Task: estimate the r2SCAN meta-GGA result for TiZr4Zn3 [P4/mmm] (remark: doubtful: it relaxed to a cell whose proportions differ from the given one's by over 8%).
Answer: ΔH_f -0.22 eV per atom

Q: What does DFT (PBEsol) give for TiHfCu2Ge4 [P4mm] (same cell size and shape as TiTaCu2Ge4)?
A: The density of electronic states g(E) within roughly 0.2 eV on either side of the Fermi level is 0.436 states/eV per atom.

Task: estimate the r2SCAN meta-GGA result for SrLaPt2P2 [P-3m1].
Answer: electron-phonon resistivity at 300 K 21.3 μΩ cm

Q: What does r2SCAN-L give for SnGe3C2 [P3m1] (at 7.5 GPa)?
A: The density of electronic states g(E) within roughly 0.2 eV on either side of the Fermi level is 0.132 states/eV per atom.

Task: estimate the PET-OMat-S (machine-learned potential) result for BaNiLiGa [R3m].
Answer: elastic modulus C44 5.92 GPa, isotropic Poisson ratio (VRH) 0.369, v_L (polycrystal) 3.172 km/s, speed of sound (shear waves, polycrystal) 1.445 km/s and Debye temperature from elastic wave velocities 170.4 K

Measurements on unstrained SiO2 (P42/mnm) find an optical gap of 8.75 eV (single crystal, 290 K, optical absorption threshold).
Q: What does DFT-LDA give for SiO2 [C2] (+0.75% uniaxial strain along [100])?
A: The theoretical smallest direct gap is 5.692 eV.

Task: estimate the mTASK result for AuGaSe2 [P42/m] (remark: doubtful).
Answer: direction-averaged hole mass m_h (harmonic mean) 0.823 m_e

Q: What does HSE06 hybrid DFT give for Cd2Fe3Si [R-3m]?
A: The speed of sound (shear waves, polycrystal) is 2.932 km/s and the Debye temperature from elastic wave velocities is 388.7 K.

Measurements on BeTe (zincblende, F-43m) find a band gap of 2.7 eV.
Task: estimate the optB86b-vdW result for BeTe [P-3m1].
Answer: theoretical band gap E_g 1.93 eV

Q: What does r2SCAN meta-GGA give for Rb2LiOCl [P4/mmm] (remark: doubtful)?
A: The direction-averaged hole mass m_h (harmonic mean) is 1.653 m_e.

Task: estimate the HSE06 hybrid DFT result for Hf4N4SO [Cmmm] (remark: doubtful).
Answer: direction-averaged hole mass m_h (harmonic mean) 0.593 m_e

Q: What does optB86b-vdW give for Ni8N [Fm-3m] (remark: doubtful: it includes the strain energy of another functional's geometry)?
A: The ΔH_f is 0.02 eV per atom.

Q: What does HSE06 hybrid DFT give for PtSi2 [Fm-3m]?
A: The density of electronic states g(E) within roughly 0.4 eV on either side of the Fermi level is 0.224 states/eV per atom.

Q: What does r2SCAN meta-GGA give for InGa2Al2N5 [Cm]?
A: The volume per atom is 11.7 A^3/atom.

Q: What does DFT (PBEsol) give for Be3Hg2ZnS6 [P3m1]?
A: The direction-averaged hole mass m_h (harmonic mean) is 0.441 m_e, the VRH shear modulus G is 29.87 GPa, the modulus of elasticity (Hill average) is 79.09 GPa, the elastic modulus C11 is 106.9 GPa and the elastic modulus C12 is 48.09 GPa.

Q: What does r2SCAN+D3(BJ) give for TaZr2 [Cmmm]?
A: The theoretical band gap E_g is 0.00 eV.